Calculated properties

According to r²SCAN, V11Mn [Immm] has a DOS within ~0.4 eV of E_F of 1.392 states/eV per atom. At the MACE-MPA-0 (machine-learned potential) level, Ti2Nb5 [R-3m] shows a Voigt–Reuss–Hill shear modulus of 12.92 GPa, a Young's modulus (Voigt–Reuss–Hill average) of 37.55 GPa, a C11 of 154.8 GPa, a C12 of 130.4 GPa, a C13 of 126.0 GPa and a C33 of 146.9 GPa. According to HSE, AuInS2 [P42/m] (+0.5% biaxial strain in the (001) plane) has a computed E_g^dir of 4.195 eV and a reciprocal of the direction-averaged inverse hole effective mass of 1.463 m_e. According to MACE-MPA-0 (machine-learned potential), FeY6O12 [R-3] has a Voigt–Reuss–Hill shear modulus of 43.42 GPa, a Young's modulus (Voigt–Reuss–Hill average) of 117.3 GPa, a C11 of 190.3 GPa, a C12 of 105.7 GPa, a C13 of 90.74 GPa and a C33 of 220.9 GPa. At the r2SCAN+rVV10 level, Bi2Sc2Rb2S [I4/mmm] shows an atomic volume of 32.6 Å³/atom. At the GGA-PBEsol level, calcite-type iron(III) borate [R-3c] shows an atomic volume of 8.8 Å³/atom. In the lab, it shows a volume of 8.95 Å³/atom (diffraction). At the GGA-PBEsol level, BeSc2SiN4 [I-42m] shows a m_e* of 0.49 m_e. According to WC, KMg4Bi3 [R-3m] (remark: doubtful: it includes the strain energy of another functional's geometry) has an enthalpy of formation of -0.34 eV/atom.